Simulation summary

TeO3 (space group P6322), Ta substituting for Te, 1 in 12 by HSE06 hybrid DFT (remark: doubtful: the run may have ended in a false, metastable or unconverged electronic or spin state) -> calculated widest gap in the density of states around E_F 1.730 eV, calculated gap between the highest occupied and lowest unoccupied levels 0.000 eV [experiment: undoped TeO3 (VF3-type rhombohedral (phase I, beta-TeO3), R-3c): band gap 3.25 eV (powder)]
Ca2Cu3 (space group P-3m1) by DFT (PBEsol) -> cell volume per atom 23.0 Å^3/atom
TaPt2, (001) thin film, ~8 Å slab cut parallel to {11-20} of the hexagonal parent structure, with Al occupying the outermost Ta sites by r2SCAN meta-GGA -> work function 4.58 eV
Sn3O4 (space group Pbam) by DFT (PBEsol) -> cell volume per atom 15.9 Å^3/atom
Fe5Co3B4 (space group Cm), Mn substitutional on Fe (site 4 of 5), substitution level 1/15 by r2SCAN meta-GGA -> substitution energy E_sub 0.00 eV
CrTiWN3 (space group P3m1), neutral Cr-on-W antisite, 24-atom cell by r2SCAN meta-GGA (remark: doubtful) -> spin polarisation near the Fermi level 34.69 %, largest single-site spin moment (m_max) 2.336 μB
Au8In (space group I4/mmm) by PET-MAD-S 1.6 (machine-learned potential) -> Hill shear modulus 17.58 GPa, E_Hill 50.09 GPa, second-order elastic constant C11 137.0 GPa, second-order elastic constant C12 94.40 GPa, second-order elastic constant C13 100.5 GPa, second-order elastic constant C33 130.3 GPa
Ba2CPNBr2 (space group Cm) by GLLB-SC (remark: doubtful) -> conduction-band effective mass 2.75 m0
Pd2Au3CuSn6 (space group C2/m) by PET-OMat-S (machine-learned potential) (remark: without LO-TO splitting) -> highest Γ-point phonon frequency 198 cm⁻¹
TaMo2ReSe8 (space group Pmm2), neutral Se monovacancy (next to 2 Mo and 1 Re), 24-atom supercell by HSE06 hybrid DFT (remark: doubtful) -> net spin magnetic moment per cell 0.699 μB, largest single-site spin moment (m_max) 0.849 μB
TiPd2Zn (space group I4/mmm) by optPBE-vdW (remark: doubtful: the average over energy may be far from the value at the Fermi level itself, and can even change the other way) -> density of states within about 0.4 eV of the Fermi energy 0.788 states/eV per atom
Sc5Cu2 (space group C2/c), neutral Sc monovacancy (next to 4 Cu and 8 Sc), supercell size: 28 atoms, chemical potential limit: Sc-rich by HSE06 hybrid DFT (remark: doubtful: it includes the strain energy of another functional's geometry) -> E_f 1.70 eV
TaW5 (space group C2/m) by PET-MAD-S 1.6 (machine-learned potential) -> Hill shear modulus 115.1 GPa, E_Hill 293.6 GPa, Voigt-Reuss-Hill Poisson ratio ν_VRH 0.275, longitudinal sound speed in the polycrystalline material 4.449 km/s, S-wave velocity of the polycrystalline material 2.478 km/s, θ_D^el 324.4 K
Al2V2O7 (space group C2/c) by DFT (PBEsol) -> net magnetization 0.18 μB/atom
Y2MnNi3Ga4 (space group P-4m2), neutral Ga vacancy (site 2 of 3), 30-atom cell by DFT-LDA (remark: doubtful) -> net spin magnetic moment per cell 9.79 μB
Y3RhPd2Sn3 (space group P31m), Cd substitutional on Sn, substitution level 1/9 by r2SCAN+SOC -> density of states within about 0.4 eV of the Fermi energy 0.440 states/eV per atom
Pt9CuIn2 (space group P4/mmm), neutral C in an interstitial position, 24-atom supercell, elemental reference states by TM -> E_f 1.37 eV
vacancy-ordered double perovskite Rb2ZrCl6 (space group Fm-3m), neutral H in an interstitial position, 36-atom supercell by DFT (PBEsol) -> calculated widest gap in the density of states around E_F 3.575 eV, calculated gap between the highest occupied and lowest unoccupied levels 0.000 eV
ordered In0.5Ga0.5S (space group C2/c), (001) surface, 11.9 Å slab by WC -> calculated energy gap 0.83 eV
Ta2Ru3Rh3 (space group Pm) by MACE-MPA-0 (machine-learned potential) -> S-wave velocity of the polycrystalline material 2.995 km/s, θ_D^el 406.5 K
Cs3CdCl5 (space group I4/mcm), neutral Cd monovacancy, 36-atom supercell by r2SCANh -> calculated widest gap in the density of states around E_F 2.538 eV, calculated gap between the highest occupied and lowest unoccupied levels 2.059 eV
Ca2RuIrO6 (space group C2/m) by HSE06 hybrid DFT (remark: doubtful) -> net magnetization 0.10 μB/atom
RbKCaH4 (space group I4mm), (100) surface, 8.8 Å film by DFT (PBEsol) -> valence band maximum below the vacuum level 3.97 eV
NiV2F12 (space group P-1), 2D form, 1-layer-thick film by r2SCAN+rVV10 -> net magnetization 0.13 μB/atom
Pt4Ni3Sn (space group I4/mmm), (100) surface, 5.8 Å slab by DFT (PBEsol) -> work function 5.15 eV
Mg2La3Ag (space group P4/mmm), Au substituting for Ag, 1 in 4 by DFT (PBEsol) -> density of states within about 0.4 eV of the Fermi energy 1.011 states/eV per atom
Tl2ZrBr6 (space group R-3), 2D form, 2L by HSE06 hybrid DFT -> calculated energy gap 3.65 eV
FePSe (space group P21/c) by DFT (PBEsol) (remark: doubtful: the gap is so narrow that the bands may be inverted) -> directionally averaged hole effective mass (harmonic mean) 0.934 m0
SrScCuTe3 (space group Cmcm) by r2SCAN meta-GGA -> ΔH_f -1.31 eV/atom
YPd6Ga4 (space group P-6m2), Zn substitutional on Ga (9-fold site), substitution level 1/12 by r2SCAN meta-GGA -> substitution energy E_sub 0.59 eV
HgRhF6 (space group R-3) by DFT (PBEsol) -> density of states within about 0.4 eV of the Fermi energy 0.593 states/eV per atom, spin polarisation near the Fermi level -56.55 %, largest single-site spin moment (m_max) 0.570 μB
In4P2AsSb (space group Pmm2), Bi substituting for P (site 3 of 3), 1 in 8 by r2SCAN meta-GGA -> cell parameter a 4.353 Å, lattice parameter b 17.60 Å, c lattice constant 6.139 Å, mean distance between the dopant and its 4 nearest neighbours 2.874 Å, ΔV/V (per-atom volumes) 2.759 %